- SnGeSi4O12 (C2): HSE06@PBE calculated band gap 5.59 eV
- beta-quartz germanium(IV) oxide: B3LYP calculated band gap 5.07 eV; vs observed: GeO2 (rutile, P42/mnm): band gap = 4.68 eV (10 K, optical absorption)